Computed values

We ran hybrid DFT (HSE06) on Mn2CoAl(110) surface (P4mm) (4.0-Å-thick slab) and found that its calculated energy band gap is 0.00 eV.
Experimentally, undoped Y2O3 (Ia-3) has a band gap of 5.6 eV (approximate). We ran hybrid DFT (HSE06) on the point defect P_O (6-fold site) in A-type yttrium(III) oxide (P-3m1) (1/27 substitution) and found that its calculated widest gap in the density of states around EF is 2.685 eV, its calculated E_gap (HOMO-LUMO) is 1.255 eV, its total spin moment per cell is 1 Bohr magnetons and its maximum site-projected spin moment is 0.575 Bohr magnetons.
When MnCo2As2 (P-3m1) is calculated with BEEF-vdW, the electronic density of states near the Fermi level (within about 0.4 eV) is 0.870 states/eV per atom, the spin polarization near EF is -2.11 % and the maximum site-projected spin moment is 3.546 Bohr magnetons.
We ran BEEF-vdW on Cd2Sn2Se3Te (P4mm) and found that its electronic density of states near the Fermi level (within about 0.4 eV) is 0.191 states/eV per atom.
When Sc3GeN (P4/mbm) is calculated with PET-MAD-S 1.6 (machine-learned potential), the lowest zone-center optical phonon frequency (negative if imaginary) is 93.20 cm⁻¹.
When the point defect Bi_Te in Sr2OTe (P4/nmm) (1/8 substitution) is calculated with r2SCAN+rVV10 (remark: doubtful: differences from other cells or methods may come from unequal k-meshes, smearings or other settings), the maximum site-projected spin moment is 0.514 Bohr magnetons.
When Mg6AuBi2(10-10) surface (P-62m) (13.2-Å-thick slab) is calculated with hybrid DFT (HSE06) (remark: doubtful), the work function is 3.70 eV.
We ran HSEsol on Ba2Au(100) surface (I4/mcm) (15.7-Å-thick slab) (remark: doubtful: it includes the strain energy of another functional's geometry) and found that its specific surface energy is 0.27 J/m².
When Ca4In2Ga2P3N (I4mm) is calculated with hybrid DFT (HSE06), the calculated energy band gap is 0.00 eV.
We ran hybrid DFT (HSE06) on the (001) face of nickel metasilicate (NiSiO3) (C2/c) (7.3-Å-thick slab) (remark: doubtful: the cells may differ in a second way, such as a distortion that only some of them made, so their differences needn't come from the stated change) and found that its specific surface energy is 1.31 J/m².
When boron disulfide (BS2) (P21/c) is calculated with PBEsol+D3 (remark: doubtful: it includes the strain energy of another functional's geometry), the E_form is -0.45 eV/atom.
We ran MS0 on Ga2AlAsTe3 (Cm) and found that its calculated Eg (direct) is 0.371 eV.
We ran DFT (r2SCAN) on Y2GeMoO8 (I-4) and found that its calculated widest gap in the density of states around EF is 2.800 eV and its calculated E_gap (HOMO-LUMO) is 2.800 eV.
When the neutral point defect S_i in NbSnS2Se2 (P-3m1) (24-site supercell) is calculated with DFT-LDA, the electronic density of states near the Fermi level (within about 0.4 eV) is 0.272 states/eV per atom.
We ran DFT (r2SCAN) on the neutral point defect Te_i in Hg2Zn5Te7 (I-4m2) (28-site supercell) and found that its calculated widest gap in the density of states around EF is 0.910 eV and its calculated E_gap (HOMO-LUMO) is 0.910 eV.
Experimentally, Cs2SnBr4I2 (alloy, Fm-3m) has a band gap of 1.63 eV (film, from diffuse reflectance spectra). When Cs2SnBr4I2(100) surface (I4/mmm) (7.9-Å-thick slab) is calculated with hybrid DFT (HSE06), the calculated energy band gap is 2.37 eV.
When Sb substituting for Te in BaH2TeO2F4 (Pmn21) (1 in 4) is calculated with hybrid DFT (HSE06), the a-axis lattice constant is 8.352 angstrom, the b-axis length is 7.064 angstrom, the c-axis length is 4.748 angstrom, the mean dopant–neighbour distance over the 5 closest atoms is 2.035 angstrom and the lattice volume change on a per-atom basis is -0.305 %.
When Ga2V2O7(110) surface (C2/m) (4.9-Å-thick slab) is calculated with DFT (r2SCAN), the magnetization M is 0.18 μ_B/atom.
When the (0001) face of beryllia (BeO) (P63/m) (4.1-Å-thick slab) is calculated with hybrid DFT (HSE06), the mean NN distance is 1.529 angstrom, the geometric slab thickness excluding atomic radii is 2.725 angstrom and the shortest interatomic distance d_min is 1.512 angstrom.
We ran TM on the neutral point defect Sn_Se (next to 2 Hf and 1 Sn) in a sheet of HfSn2S3Se3 (27-atom supercell, referenced to the pure elements) (remark: doubtful: it includes the strain energy of another functional's geometry) and found that its energy of formation is 1.98 eV.
We ran hybrid DFT (HSE06) on the neutral point defect v_Zn (site 1 of 2) in Hg3Zn2Te5 (Cm) (30-site supercell) and found that its calculated widest gap in the density of states around EF is 0.553 eV and its calculated E_gap (HOMO-LUMO) is 0.000 eV.
We ran hybrid DFT (HSE06) on the point defect Mg_In (6-fold site) in In3S4 (I41/amd) (1/12 substitution) and found that its electronic density of states near the Fermi level (within about 0.4 eV) is 0.253 states/eV per atom.
When orthorhombic calcium metaplumbate(001) surface (5.7-Å-thick slab) is calculated with r2SCAN+rVV10, the specific surface energy is 1.21 J/m².
We ran PET-OMat-S (machine-learned potential) on Fe5As (Cmmm) and found that its volume is 11.9 Å3/atom.